Calculated properties

We ran r2SCAN+U on MnO in P63/m and found that its ΔEf is -1.9 eV per atom. Experimentally, MnO (cubic, Fm-3m) has a formation enthalpy of -385 kJ/mol (298 K).
When N5 Sc4 Y1 in P-3m1, trigonal is calculated with r2SCAN, the ΔEf is -2.1 eV per atom.
When Cl10 H12 N3 Ta3 in R-3m, rhombohedral is calculated with r2SCAN, the ΔEf is -1.0 eV per atom.
We ran r2SCAN+rVV10 on Bi2 P3 Sb3 in P-1, triclinic and found that its ΔEf is 0.0 eV per atom.
We ran HSE06 on Cd2 In1 Li1 Te4 in I-4, tetragonal and found that its ΔEf is -0.7 eV per atom.
When B2 Mo1 O6 in C2, monoclinic is calculated with r2SCAN, the ΔEf is -2.3 eV per atom.
We ran r2SCAN on Fe1 Se2 in I-42d, tetragonal and found that its ΔEf is -0.1 eV per atom. Measurements on Fe1 Se2 (Pnnm) find a formation enthalpy of -108.7 kJ/mol (powder, 298.15 K, assessed thermochemical data).
When Co1 Pt2 W1 in I4/mmm, tetragonal is calculated with revTPSS, the ΔEf is -0.2 eV per atom.
When Ir4 Si3 in P-3m1, trigonal is calculated with r2SCAN, the ΔEf is -0.6 eV per atom.
When FeScSe3 in C2/m is calculated with r2SCAN+rVV10, the ΔEf is -1.1 eV per atom.
We ran r2SCAN+U on F6 Mn1 Y1 in C2/c, monoclinic and found that its ΔEf is -3.6 eV per atom.
When V3BC2 in C2 is calculated with r2SCAN, the ΔEf is -0.7 eV per atom.
When Ag4 P3 in C2/m, monoclinic (non-spin-polarized) is calculated with r2SCAN+rVV10, the ΔEf is 0.0 eV per atom.
When P4 Pt3 in Pc, monoclinic is calculated with r2SCAN+rVV10, the ΔEf is -0.6 eV per atom.
We ran r2SCAN+rVV10 on Al1 La1 S5 Si1 in P31, trigonal and found that its ΔEf is -1.4 eV per atom.
We ran r2SCAN+rVV10 on Cr2 N2 Nb1 in C2/m, monoclinic and found that its ΔEf is -0.6 eV per atom.